Computed values

* monoclinic Hf₂ZrSSe₅ (No. 8): r2SCAN+D3(BJ) lattice parameter a 6.483 Å, b-axis lattice constant 11.22 Å, unit-cell parameter c 6.164 Å, ρ_calc 6.480 g/cm³, mean nearest-neighbour distance 2.612 Å, cell angle beta (conventional cell) 90.08 degrees
* Al3B3As4Sb2 (P3m1), +0.75% biaxial strain in the (0001) plane: DFT-r2SCAN lattice parameter a 3.839 Å, unit-cell parameter c 19.03 Å, ρ_calc 4.488 g/cm³, mean nearest-neighbour distance 2.294 Å, shortest Sb nearest-neighbour distance 2.271 Å, maximum first-shell Sb–neighbour separation r_max 2.529 Å
* tetragonal Rb₂CdF₂Cl₂ (No. 139): DFT-r2SCAN lattice parameter a 4.585 Å, unit-cell parameter c 15.81 Å, ρ_calc 3.919 g/cm³, mean nearest-neighbour distance 2.581 Å
* β-HfMo₂O₈ (No. 15), -1% biaxial strain in the (001) plane: DFT-HSE06 lattice parameter a 11.22 Å, b-axis lattice constant 7.934 Å, unit-cell parameter c 7.455 Å, ρ_calc 5.856 g/cm³, mean nearest-neighbour distance 1.814 Å, shortest Hf nearest-neighbour distance 2.101 Å; vs expt.: HfMo2O8 (C2/c): a = 11.414, b = 7.91, c = 7.439 Å (powder X-ray diffraction, on the paper's own axes)
* trigonal HfTiSe₂Te₂ (No. 156), +1% biaxial strain in the (0001) plane: r2SCAN+rVV10 lattice parameter a 3.805 Å, unit-cell parameter c 12.88 Å, ρ_calc 6.577 g/cm³, mean nearest-neighbour distance 2.688 Å, shortest Te nearest-neighbour distance 2.817 Å, maximum first-shell Te–neighbour separation r_max 2.875 Å
* hexagonal GaTe (P63/mmc), -1.2% uniaxial strain along [1-100]: r2SCAN+D3(BJ) lattice parameter a 4.035 Å, unit-cell parameter c 17.05 Å, ρ_calc 5.414 g/cm³, mean nearest-neighbour distance 2.538 Å, shortest Te nearest-neighbour distance 2.653 Å, maximum first-shell Te–neighbour separation r_max 2.661 Å; vs expt.: unstrained GaTe (GaS type, P63/mmc): a = 4.06, c = 16.96 Å; unstrained GaTe (monoclinic, C2/m): density = 5.44 g/cm³
* monoclinic VPtGe (vanadium platinum germanide) (No. 11): DFT-r2SCAN lattice parameter a 4.002 Å, b-axis lattice constant 3.421 Å, unit-cell parameter c 6.445 Å, ρ_calc 12.18 g/cm³, mean nearest-neighbour distance 2.547 Å, cell angle beta (conventional cell) 100.0 degrees
* monoclinic Ir₂CoNi intermetallic (No. 12): DFT-r2SCAN lattice parameter a 8.523 Å, b-axis lattice constant 2.648 Å, unit-cell parameter c 4.612 Å, ρ_calc 16.28 g/cm³, mean nearest-neighbour distance 2.586 Å, cell angle beta (conventional cell) 100.2 degrees